| compound | space group | system | method | remark | result | lab value |
|---|---|---|---|---|---|---|
| LiTaO3 (lithium metatantalate) | P4/mbm | - | LDA | - | formation energy -2.96 eV per atom | LiTaO3 (rhombohedral, R3c): formation enthalpy = -1416 kJ/mol (powder, 298 K, oxide melt solution calorimetry with thermochemical cycle) |
| SiGe | Cm | - | GFN1-xTB (tight binding) | - | calculated widest gap near the Fermi level 0.286 eV; calculated gap between filled and empty levels 0.286 eV | Si0.5Ge0.5 (alloy, amorphous): optical gap = 1.43 eV (film, hydrogenated a-Si,Ge:H, about 50 at.% Ge, magnetron sputtered, Tauc plot) |
| ε-FeSi-type nickel monosilicide | - | (110) surface plane, 9.5 Å film | RPBE | - | work function 4.60 eV | NiSi (Pnma): work function = 4.84 eV |
| Ti4HgPbC2 | P-6m2 | - | AM05 | - | density of states within about 0.4 eV of the Fermi level 0.510 states/eV per atom | - |
| wurtzite aluminum monophosphide | P63mc | (10-10) surface plane, 6.7 Å film | PET-MAD-S 1.6 (machine-learned potential) | - | surface energy 0.86 J/m² | - |
| Hf2ZrTi2N5 | R3m | Sn substituting for Zr, 1 in 4 | LDA | - | density of states within about 0.4 eV of the Fermi level 0.348 states/eV per atom | - |
| In2Sc3GaN6 | Cm | - | LDA | doubtful: it includes the strain energy of another functional's geometry | energy of mixing from InGa2N3 and InSc2N3 in the Cm structure 68.04 meV/atom | - |
| Al4As3F3 | Cm | (010) surface plane, 7.9 Å film | LDA | - | ionization energy 5.75 eV | - |
| TiPdSi2 | Pmc21 | (010) surface plane, 4.8 Å film | PBEsol | - | surface energy 1.45 J/m² | - |
| Co7Al9 | Pm-3m | - | optB86b-vdW | - | density of states within about 0.4 eV of the Fermi level 0.545 states/eV per atom; spin polarisation near the Fermi level 10.45 %; largest spin moment on one atom 0.297 μB | - |
| LiInBr2I2 | P2/m | freestanding sheet, 2 layers | PBE+D3(BJ) | - | cleavage energy 0.23 J/m² | - |
| ZrTi3Si4 | Pm | neutral Zr-on-Ti antisite (site 2 of 3), 32-atom cell | PBEsol | - | mean outward shift of the defect site's first shell of neighbours 0.053 Å; largest shift of a host atom 0.074 Å | - |
| InBPAs | P3m1 | (11-20) surface, 5.6 Å film | revPBE | doubtful: it includes the strain energy of another functional's geometry | surface energy 0.20 J/m² | - |
| Zn5S2SeTe2 | Imm2 | - | PBE | - | bulk modulus 55 GPa | - |
| HfZrTiN3 | P3m1 | C substituting for N (next to 3 Ti and 3 Zr), 1 in 12 | LAK | - | density of states within about 0.4 eV of the Fermi level 0.315 states/eV per atom | - |
| InGa2Al2As5 | Cm | (010) surface plane, 8.2 Å film | PBE+D3 | - | ionization energy 5.13 eV | - |
| TaNb3O8 | Cmmm | neutral Nb vacancy (site 2 of 2), 24-atom cell | PBEsol | - | density of states within about 0.4 eV of the Fermi level 0.220 states/eV per atom | - |
| SiSn | P63mc | (10-10) surface plane, 11.0 Å film, hydrogen-capped | r2SCAN | - | ionization energy 4.59 eV | - |
| Ag (metallic silver) | - | slab model of the (10-10) surface, about 7 Å thick, with Au for the outermost Ag | PBEsol | - | work function 4.73 eV | - |
| NiSnO2 | - | freestanding sheet | PBEsol | doubtful: it includes the strain energy of another functional's geometry | energy of mixing from SnO and NiO as such sheets -86.11 meV/atom | - |
| ZrHfS2Se2 | P-3m1 | As substituting for S, 1 in 8 | r2SCAN+rVV10 | doubtful | net spin moment of the cell 0.382 μB; largest spin moment on one atom 0.056 μB | - |
| PdRu3 | Imm2 | - | PBEsol | - | formation energy 0.17 eV per atom | - |
| HfZrS6 | Pm | sheet, 1 layer | PBE+D3(BJ) | - | cleavage energy 0.40 J/m² | - |
| Pb2Sn4Se3Te3 | P2/m | neutral Te antisite on the Pb site (next to 2 Se and 4 Te), 24-atom cell, from the pure elements | revPBE | doubtful: it includes the strain energy of another functional's geometry | formation energy 1.50 eV | - |